hexagonal Lu2ScAlO6 (P-6m2) was studied in PBE, where its mean electron mass equals 0.87 m_e. Within PBE, tetragonal IrCu2 (I4/mmm) ((110) biaxial strain, ε = -0.5%) is found to have a density of states within about 0.2 eV of the Fermi level of 0.895 states/eV per atom and a mean Fermi velocity of 3.751 10⁵ m/s. MgCd2S2Se (P3m1) was studied in PBEsol, where its elastic constant C33 equals 89.33 GPa, its elastic constant C44 equals 14.08 GPa, its Poisson's ratio (Hill average) equals 0.366, its longitudinal speed of sound in a polycrystal equals 4.266 km/s, its transverse speed of sound in a polycrystal equals 1.962 km/s and its elastic Debye temperature equals 224.6 K. Within PBE+U, monoclinic AgCrF5 (P2_1/c) is found to have an energy of formation of -2.32 eV/atom. monoclinic MgSbF5 (P2_1/c) was studied in PBE (remark: doubtful), where its hole mass (harmonic mean over directions) equals 3.158 m_e. LiInBr2I2 (P2/m) (+2% biaxial strain in the (100) plane) was studied in PBE+D3(BJ), where its lattice constant a equals 6.574 Å, its lattice constant b equals 4.168 Å, its lattice constant c equals 6.995 Å, its density equals 4.678 g/cm³, its mean distance to the nearest neighbour equals 2.790 Å and its shortest distance from I to its first shell of neighbours equals 2.965 Å. TlGaAlSb3 (P3m1) was studied in PBEsol, where its volume equals 31.4 Å³/atom. monoclinic AgCu5I6 (Pm) (ε_[010] = +0.75%, uniaxial) was studied in PBE, where its hole mass (harmonic mean over directions) equals 0.438 m_e, its energy relative to the unstrained cell equals 0.179 meV/atom and its uniaxial stress, positive in tension equals 0.271 GPa. Ba2HfRuO6 (P4/mmm) (-0.8% biaxial strain in the (001) plane) was studied in HSE03 (remark: not the ground state), where its calculated band gap equals 0.00 eV. Within PBEsol+D4, KNa2AgO2 (I4mm) is found to have an elastic constant C13 of 35.36 GPa, an elastic constant C33 of 61.82 GPa, an elastic constant C44 of 0.42 GPa and a Poisson's ratio (Hill average) of 0.421. Within PBE, rhombohedral Ba3Cd3SiGe2 (R32) (keeping the Ba3Al3SiGe2 lattice) is found to have a mean distance to the nearest neighbour of 2.864 Å and a mean distance from the Cd site to its 3 nearest neighbours of 2.517 Å. rhombohedral Bi2RuFeO6 (R3) ((0001) biaxial strain, ε = +2%) was studied in vdW-DF-cx, where its density of states within about 0.2 eV of the Fermi level equals 0.602 states/eV per atom, its spin polarisation near the Fermi level equals 27.36 % and its largest spin moment on one atom equals 3.566 μB. NbW2Mo (Cmm2) (-1% biaxial strain in the (010) plane) was studied in MS2, where its calculated band gap equals 0.00 eV. Within PET-OMat-S (machine-learned potential), cubic HfAg3 (Pm-3m) (keeping the HfRh3 lattice) is found to have a shear modulus (Hill average) of 36.57 GPa, a Young's modulus (Hill average) of 105.5 GPa, an elastic constant C11 of 312.7 GPa, an elastic constant C12 of 296.6 GPa, an elastic constant C44 of 87.04 GPa and a Poisson's ratio (Hill average) of 0.442. Within r2SCAN, trigonal Ga5AlN6 (P3m1) ((10-10) biaxial strain, ε = -2.4%) is found to have a static permittivity of 9.2. antifluorite Rb2Se (Fm-3m) (at 2 GPa) was studied in PET-OMAD-S (machine-learned potential), where its volume equals 37.8 Å³/atom. As measured, Rb2Se (Fm-3m) at ambient pressure has a volume of 42.97 Å³/atom (diffraction). Within GFN1-xTB (tight binding), zinc-blende Si0.5Ge0.5 is found to have a shear modulus (Hill average) of 39.11 GPa, a Young's modulus (Hill average) of 100.2 GPa, an energy relative to the P3m1 structure of 10.54 meV/atom, a Poisson's ratio (Hill average) of 0.281 and a Vickers hardness (empirical estimate) of 5.906 GPa. Within vdW-DF, tetragonal Sr2CuO4 (I4/mmm) is found to have a calculated band gap of 0.00 eV. Within rev-vdW-DF2, lonsdaleite-type Sn is found to have a calculated band gap of 0.00 eV. Experiment gives Sn (α) a band gap of 0.0 eV (0 K, direct). Within revTPSS, Tl3NbSe4 (I-43m) is found to have a hole mass (harmonic mean over directions) of 0.667 m_e. hexagonal AlB2N3 (P6_3/mmc) was studied in LDA, where its calculated smallest direct gap equals 2.250 eV. BaSe3 (P-421m) (+3% uniaxial strain along [100], other dimensions held) was studied in PBEsol, where its lowest optical phonon at the zone centre (negative if imaginary) equals 53.83 cm⁻¹. Within LDA, Pb3Cd2Se5 (C2/m) is found to have a calculated band gap of 0.34 eV. Within MS2, monoclinic MgAg2SnSe4 (C2/m) is found to have a density of states within about 0.2 eV of the Fermi level of 0.298 states/eV per atom.